{"formula": "cubic antiperovskite Na₃OCl", "case": "(001) plane strained biaxially by +1.5%, remaining dimensions unchanged", "xc": "GW (G₀W₀@PBE)", "calculated E_g^dir [eV]": 4.007}
{"formula": "delafossite copper aluminum oxide", "sg": "#166", "xc": "HSEsol", "calculated E_g^dir [eV]": 3.925}
{"formula": "B3 zinc oxide", "case": "+1% equibiaxial strain in (001)", "xc": "PBE", "calculated E_g^dir [eV]": 0.668, "observed": "unstrained ZnO (zinc blende, F-43m): band gap 3.27 eV"}
{"formula": "zincblende zinc sulfide", "case": "10 GPa", "xc": "HSE06@PBE", "calculated E_g^dir [eV]": 3.930, "observed": "ZnS (β, zincblende, F-43m) at ambient pressure: band gap 3.84 eV"}
{"formula": "calcium aluminum carbide CaAl₂C₂", "sg": "#164", "xc": "HSE06@PBE", "calculated E_g^dir [eV]": 2.860}
{"formula": "alpha-germanium telluride", "sg": "#160", "case": "-2% equibiaxial strain in (0001)", "xc": "B3LYP", "calculated E_g^dir [eV]": 1.651}
{"formula": "antifluorite lithium selenide", "case": "(001) plane strained biaxially by +1.5%, remaining dimensions unchanged", "xc": "LDA", "calculated E_g^dir [eV]": 3.298}
{"formula": "cadmium zinc selenide CdZnSe₂", "sg": "#115", "case": "2 GPa", "xc": "PBEsol+D3", "calculated E_g^dir [eV]": 0.900, "observed": "CdZnSe2 (alloy, F-43m) at ambient pressure: band gap 2.1 eV (experimental value quoted from Adachi's 2009 compilation)"}
{"formula": "α-CsCl", "sg": "Pm-3m", "xc": "GW (G₀W₀@PBE)", "calculated E_g^dir [eV]": 7.869, "observed": "band gap 8.3 eV"}
{"formula": "indium gallium nitride InGaN₂", "sg": "#160", "xc": "GW (G₀W₀@PBE)", "calculated E_g^dir [eV]": 0.827, "observed": "In0.5Ga0.5N (alloy, wurtzite, P63mc): band gap 1.75 eV (film, 295 K, optical absorption)"}
{"formula": "HfSiC₂", "sg": "#156", "xc": "WC", "calculated E_g^dir [eV]": 1.300}
{"formula": "Al2PSb", "sg": "R3m", "xc": "r2SCAN+D4", "calculated E_g^dir [eV]": 0.889}
{"formula": "zinc silicon nitride", "sg": "#156", "case": "3 GPa", "xc": "GW (G₀W₀@PBE)", "calculated E_g^dir [eV]": 2.080}
{"formula": "cubic sodium selenoantimonate", "case": "(001) plane strained biaxially by +1.5%, remaining dimensions unchanged", "xc": "PBE", "calculated E_g^dir [eV]": 1.107}
{"formula": "cubic lithium sulfide", "xc": "PBE", "calculated E_g^dir [eV]": 4.231}
{"formula": "GaAl₂Sb₂As", "sg": "#119", "xc": "HSE06@PBE", "calculated E_g^dir [eV]": 1.038}
{"formula": "half-Heusler TiCoSb", "sg": "F-43m", "case": "-1.2% biaxial strain in the (001) plane", "xc": "HSE06", "calculated E_g^dir [eV]": 2.561}
{"formula": "gallium aluminum phosphide Ga₂AlP₃", "sg": "#156", "case": "at the lattice parameters of Ga₂AlAs₃", "xc": "GW (G₀W₀@PBE)", "calculated E_g^dir [eV]": 1.851}
{"formula": "cubic perovskite cesium cadmium fluoride", "xc": "HSE06@PBE", "calculated E_g^dir [eV]": 6.628}
{"formula": "intermetallic Sr₂Sn", "sg": "#62", "xc": "PBEsol+D3(BJ)", "remark": "doubtful: the gap is so narrow that the bands may be crossed or inverted", "calculated E_g^dir [eV]": 0.098}
{"formula": "Sr2InTaO6", "sg": "I4/m", "xc": "LDA", "calculated E_g^dir [eV]": 4.192, "observed": "Sr2InTaO6 (P21/c): band gap 3.84 eV (powder, diffuse reflectance)"}
{"formula": "cubic BAs", "sg": "F-43m", "case": "at 3 GPa", "xc": "GW (G₀W₀@PBE)", "calculated E_g^dir [eV]": 4.136, "observed": "BAs (F-43m) at ambient pressure: smallest direct gap 4.12 eV (298 K, ellipsometry)"}
{"formula": "barium carbonate", "sg": "#160", "case": "uniaxially strained by +4.5% along [0001]", "xc": "GW (G₀W₀@PBE)", "calculated E_g^dir [eV]": 6.964}
{"formula": "indium aluminum nitride InAlN₂", "sg": "#166", "case": "[11̄00]–[0001] shear strain: +3.38%", "xc": "HSE06@PBE", "calculated E_g^dir [eV]": 3.267, "observed": "Al0.5In0.5N (alloy, wurtzite, P63mc): optical gap 2.56 eV (film, sputtered on sapphire, degenerate n-type 10^20-10^21 cm-3, Burstein-Moss shifted)"}